Simulation summary

Calculations on CdHg₃Zn₂S₆ [Cm] with HSEsol yield a calculated largest spacing between adjacent energy levels near the Fermi level of 1.252 eV and a calculated energy separation between the highest filled and lowest empty states of 1.252 eV.
Calculations on ordered In₀.₁₂₅Ga₀.₆₂₅Al₀.₂₅N [P4̄2m] with DFT-HSE06 yield a calculated largest spacing between adjacent energy levels near the Fermi level of 3.089 eV and a calculated energy separation between the highest filled and lowest empty states of 3.089 eV.
Calculations on Li2RaGeSe4 [I-42m] with DFT-r2SCAN yield a calculated largest spacing between adjacent energy levels near the Fermi level of 1.863 eV and a calculated energy separation between the highest filled and lowest empty states of 1.863 eV.
With r²SCAN+D4, we obtain for a neutral Mg vacancy (site 2 of 2) in Mg2Cd4ZnSe7 [R3m] (42-atom cell) (remark: doubtful: the moment doesn't fit the electron count, so bands are partly filled on this k-mesh) a calculated largest spacing between adjacent energy levels near the Fermi level of 1.290 eV and a calculated energy separation between the highest filled and lowest empty states of 0.000 eV.
With DFT-HSE06, we obtain for zinc-blende BeSe [F-43m] a calculated largest spacing between adjacent energy levels near the Fermi level of 3.469 eV and a calculated energy separation between the highest filled and lowest empty states of 3.469 eV. Measurements on it find a band gap of 4.0 eV.
Calculations on the Fe_{Tc} defect in LiCa₂TcH₆ [Fm3̄m] (1 of 4 replaced) with r²SCAN+rVV10 (remark: doubtful: the run may have ended in a false, metastable or unconverged electronic or spin state) yield a calculated largest spacing between adjacent energy levels near the Fermi level of 1.281 eV and a calculated energy separation between the highest filled and lowest empty states of 0.000 eV.
With DFT-HSE06, we obtain for wolframite InTaO4 [P2/c] a calculated largest spacing between adjacent energy levels near the Fermi level of 5.324 eV and a calculated energy separation between the highest filled and lowest empty states of 5.324 eV.
With DFT-r2SCAN, we obtain for the In_{Zn} defect in Na₂ZnSnTe₄ [I4̄] (1 of 4 replaced) a calculated largest spacing between adjacent energy levels near the Fermi level of 1.425 eV and a calculated energy separation between the highest filled and lowest empty states of 0.000 eV.
Calculations on Na substituting for Ca (11-fold site) in Ca3SiO [Imma] (1 in 18) with DFT-HSE06 yield a calculated largest spacing between adjacent energy levels near the Fermi level of 0.467 eV and a calculated energy separation between the highest filled and lowest empty states of 0.000 eV. Measurements on undoped Ca3SiO (Imma) find a band gap of 0.87 eV (powder, diffuse reflectance).
With DFT-HSE06, we obtain for ordered YSc₁.₅Al₀.₅N₃ [Pm] a calculated largest spacing between adjacent energy levels near the Fermi level of 1.104 eV and a calculated energy separation between the highest filled and lowest empty states of 1.104 eV.
With DFT-HSE06, we obtain for the neutral Znᵢ defect in KZnB₃O₆ [P1̄] (44-site supercell) a calculated largest spacing between adjacent energy levels near the Fermi level of 3.562 eV and a calculated energy separation between the highest filled and lowest empty states of 3.562 eV.
Calculations on ordered SnS₁.₂Se₀.₈ [P3m1] with HISS yield a calculated largest spacing between adjacent energy levels near the Fermi level of 1.552 eV and a calculated energy separation between the highest filled and lowest empty states of 1.552 eV. Measurements on SnS1.2Se0.8 (alloy, P-3m1) find an optical gap of 1.71 eV (300 K, piezoreflectance).
Calculations on the Sc_{Zr} defect in ZrGe₂O₆ [C2/c] (1 of 4 replaced) with HSEsol (remark: doubtful: the cell may not be fully relaxed) yield a calculated largest spacing between adjacent energy levels near the Fermi level of 5.079 eV, a calculated energy separation between the highest filled and lowest empty states of 0.575 eV and a largest local spin magnetic moment μ_spin of 0.363 Bohr magnetons.
With DFT-r2SCAN, we obtain for I substituting for Te (4-fold site) in CsGdZnTe3 [Cmcm] (1 in 18) a calculated largest spacing between adjacent energy levels near the Fermi level of 1.657 eV and a calculated energy separation between the highest filled and lowest empty states of 0.000 eV. Experimentally, undoped CsGdZnTe3 (orthorhombic, Cmcm) has a band gap of 2.12 eV (approximate).
With DFT-PBEsol, we obtain for the Se_{Sb} defect (site 1 of 3) in Al₆P₂AsSb₃ [P3m1] (1 of 12 replaced) a calculated largest spacing between adjacent energy levels near the Fermi level of 0.200 eV and a calculated energy separation between the highest filled and lowest empty states of 0.000 eV.
With DFT-HSE06, we obtain for CaSnO₃ [R3̄] a calculated largest spacing between adjacent energy levels near the Fermi level of 4.851 eV and a calculated energy separation between the highest filled and lowest empty states of 4.851 eV. In experiments on it, the band gap is 4.4 eV (powder, optical absorption).
With DFT-HSE06, we obtain for O substituting for N (site 1 of 2) in Ba2CN2BrI [Cm] (1 in 8) a calculated largest spacing between adjacent energy levels near the Fermi level of 4.505 eV and a calculated energy separation between the highest filled and lowest empty states of 0.000 eV.
Calculations on the C_{N} defect (next to 4 In and 2 Sc) in Sc₃In₂AlN₆ [P2/m] (16.7% C-doped) with r²SCAN+D3(BJ)-ATM (remark: doubtful) yield a calculated largest spacing between adjacent energy levels near the Fermi level of 0.382 eV.
Calculations on ordered AgTe₀.₅S₁.₅ [Cc] with DFT (LDA) yield a calculated largest spacing between adjacent energy levels near the Fermi level of 1.283 eV and a calculated energy separation between the highest filled and lowest empty states of 1.283 eV.
Calculations on Cr substituting for Ge (6-fold site) in titanite-type CaGe2O5 [C2/c] (1 in 8) with DFT-HSE06 yield a calculated largest spacing between adjacent energy levels near the Fermi level of 2.873 eV, a calculated energy separation between the highest filled and lowest empty states of 2.873 eV, a cell spin magnetic moment of 2 Bohr magnetons and a largest local spin magnetic moment μ_spin of 1.815 Bohr magnetons.
With DFT-HSE06, we obtain for the Zn_{In} defect (site 1 of 2) in In₂PbBr₆ [R3] (1 of 8 replaced) a calculated largest spacing between adjacent energy levels near the Fermi level of 2.320 eV, a calculated energy separation between the highest filled and lowest empty states of 0.000 eV, a cell spin magnetic moment of 1 Bohr magnetons and a largest local spin magnetic moment μ_spin of 0.134 Bohr magnetons.
Calculations on CdZn₂STe₂ [C222] with LC-ωPBE yield a calculated largest spacing between adjacent energy levels near the Fermi level of 5.083 eV and a calculated energy separation between the highest filled and lowest empty states of 5.083 eV.
With PBE0, we obtain for a neutral Zn vacancy (site 1 of 3) in MgZnSe2 [Cm] (24-atom cell) a calculated largest spacing between adjacent energy levels near the Fermi level of 1.702 eV, a cell spin magnetic moment of 1.999 Bohr magnetons and a largest local spin magnetic moment μ_spin of 0.379 Bohr magnetons.
With rSCAN, we obtain for Li2H6PtO6 [P-3] a calculated largest spacing between adjacent energy levels near the Fermi level of 2.980 eV and a calculated energy separation between the highest filled and lowest empty states of 2.980 eV.
Calculations on the neutral Va_{B} defect in MgB₂F₈ [C2/m] (33-site supercell) with HSE06+D3(BJ) yield a calculated largest spacing between adjacent energy levels near the Fermi level of 4.692 eV, a calculated energy separation between the highest filled and lowest empty states of 3.941 eV, a cell spin magnetic moment of 1 Bohr magnetons and a largest local spin magnetic moment μ_spin of 0.507 Bohr magnetons.
With DFT-PBEsol, we obtain for the Sb_{P} defect in InAl₃N₃P [Pm] (1 of 4 replaced) a calculated largest spacing between adjacent energy levels near the Fermi level of 0.669 eV and a calculated energy separation between the highest filled and lowest empty states of 0.000 eV.
With HISS, we obtain for the Sb_{Si} defect (site 1 of 2) in LaYSiO₅ [Pc] (1 of 4 replaced) (remark: doubtful) a calculated largest spacing between adjacent energy levels near the Fermi level of 2.288 eV.
Calculations on the neutral Va_{C} defect (3-fold site) in PbC₄O₄ [I4₁/amd] (36-site supercell) with HISS yield a calculated largest spacing between adjacent energy levels near the Fermi level of 3.906 eV, a calculated energy separation between the highest filled and lowest empty states of 3.906 eV, a cell spin magnetic moment of 2 Bohr magnetons and a largest local spin magnetic moment μ_spin of 0.737 Bohr magnetons.
With DFT-r2SCAN, we obtain for the S_{O} defect (4-fold site) in Cu₂WO₅ [C2/m] (1 of 20 replaced) (remark: doubtful) a calculated largest spacing between adjacent energy levels near the Fermi level of 1.479 eV and a calculated energy separation between the highest filled and lowest empty states of 0.360 eV.
Calculations on the Ni_{Al} defect in rhombohedral perovskite LaAlO₃ (25% Ni-doped) with sX-LDA yield a calculated largest spacing between adjacent energy levels near the Fermi level of 3.991 eV, a cell spin magnetic moment of 1 Bohr magnetons and a largest local spin magnetic moment μ_spin of 1.630 Bohr magnetons. Experimentally, undoped LaAlO3 (perovskite, R-3c) has a band gap of 5.6 eV.
With evGW0@r²SCAN, we obtain for the neutral Sr_{Ca} defect in ordered Sr₀.₅Ca₀.₅TiO₃ [I4̄2m] (40-site supercell) a calculated largest spacing between adjacent energy levels near the Fermi level of 3.664 eV and a calculated energy separation between the highest filled and lowest empty states of 3.664 eV.
Calculations on SrSnF₆ [P312] with SG4 yield a calculated largest spacing between adjacent energy levels near the Fermi level of 5.594 eV and a calculated energy separation between the highest filled and lowest empty states of 5.594 eV.